* CsKNa2Cd4P4 (space group I4mm): PET-OMAD-S (machine-learned potential) (remark: without LO-TO splitting) highest optical phonon frequency at Γ 260 cm-1
* ZrW2C2 (space group Immm): HSE (remark: without LO-TO splitting) highest optical phonon frequency at Γ 702 cm-1
* CaMgZr2O6 (space group Pmn21): MACE-MPA-0 (machine-learned potential) (remark: without LO-TO splitting) highest optical phonon frequency at Γ 723 cm-1
* CdHg4Te5 (space group I-4): PET-OMAD-S (machine-learned potential) (remark: without LO-TO splitting) highest optical phonon frequency at Γ 147 cm-1 [measured: Hg0.8Cd0.2Te (alloy, F-43m): highest zone-centre phonon = 152 cm⁻¹ (film, 300 K, far-infrared reflectivity)]
* Ba2HgAs2 (space group Cmc21): PET-OMat-S (machine-learned potential) (remark: without LO-TO splitting) highest optical phonon frequency at Γ 145 cm-1
* Ag3Cd2PO6 (space group C2/m): MACE-MPA-0 (machine-learned potential) (remark: without LO-TO splitting) highest optical phonon frequency at Γ 659 cm-1
* Pb3Ni2O5 (space group Cmmm): PET-OMat-S (machine-learned potential) (remark: without LO-TO splitting) highest optical phonon frequency at Γ 505 cm-1
* YGa3 (space group Pm-3m), cell parameters taken from YPt3: r²SCAN (remark: without LO-TO splitting) highest optical phonon frequency at Γ 251 cm-1
* Ti5NbAl2C4 (space group P3m1): PET-OMAD-S (machine-learned potential) (remark: without LO-TO splitting) highest optical phonon frequency at Γ 667 cm-1
* Cd4Sn2S3Se3 (space group Cm): GGA-PBEsol (remark: without LO-TO splitting) highest optical phonon frequency at Γ 225 cm-1
* MnCd2 (space group P4/mmm): r²SCAN (remark: not the ground state; without LO-TO splitting) highest optical phonon frequency at Γ 220 cm-1
* Ti4Mo3 (space group Cm): PET-MAD-S 1.6 (machine-learned potential) (remark: without LO-TO splitting) highest optical phonon frequency at Γ 264 cm-1